Calculated properties

Compound & Symmetry & Theory & Cell volume per atom [Å3/atom] & measured \\
\hline
monoclinic Tl$_{2}$Ag(CO$_{3}$)$_{2}$ & C2/m & r²SCAN & 15.6 & - \\
Ta8Pt & I4/mmm & r²SCAN & 17.6 & - \\
orthorhombic Sc$_{4}$AsS$_{3}$ & Cmmm & r²SCAN & 18.4 & - \\
Cu3V(PO4)4 & Pm & r²SCAN & 11.1 & - \\
tetragonal Mg$_{2}$VRh$_{3}$ & P4/mmm & r²SCAN & 14.3 & - \\
monoclinic La$_{8}$Cu$_{2}$Zn & C2/m & r²SCAN & 30.2 & - \\
rhombohedral VMn$_{5}$Si$_{2}$ & R$\bar{3}$m & r²SCAN & 11.2 & - \\
zircon erbium orthovanadate & - & r²SCAN & 12.9 & volume 13.17 Å³/atom (diffraction) \\
orthorhombic Rb$_{3}$MoN$_{3}$ & Cmcm & r²SCAN & 21.8 & - \\
rhombohedral Rb$_{2}$AlPu$_{3}$O$_{12}$ & R$\bar{3}$m & r²SCAN & 16.4 & - \\
orthorhombic Y$_{2}$Ru$_{2}$Zn & Immm & r²SCAN & 19.9 & - \\
La3Hg2 & I4/mmm & r²SCAN & 31.4 & - \\
PdTiSe2 & C2/m & r2SCAN+rVV10 & 21.7 & - \\
orthorhombic HfTa$_{2}$P & Cmcm & r²SCAN & 17.2 & - \\
rhombohedral CsBa$_{2}$ReO$_{6}$ & R$\bar{3}$ & r²SCAN & 18.4 & - \\
tetragonal La$_{2}$MgPd$_{3}$Al$_{4}$ & P$\bar{4}$m2 & r²SCAN & 20.6 & - \\
Ni5TbGe3 & Pnma, No. 62 & r²SCAN & 13.7 & - \\
orthorhombic Pd$_{3}$Ag$_{13}$ & Amm2 & r²SCAN & 16.8 & - \\
tetragonal Mg$_{5}$ZnIn$_{4}$ & P4/mmm & r²SCAN & 21.6 & - \\
monoclinic BaAuGa$_{11}$ & C2/m & r²SCAN & 19.8 & - \\
tetragonal RhIrCu & P4/nmm & r²SCAN & 13.2 & - \\
Ba2SrBi6Ta6O27 & Immm & r²SCAN & 13.6 & - \\
monoclinic Ca$_{16}$PdAl$_{12}$ & Cm & r²SCAN & 27.2 & - \\
monoclinic Ba$_{2}$RuIr$_{3}$O$_{12}$ & Cm & r²SCAN & 14.1 & - \\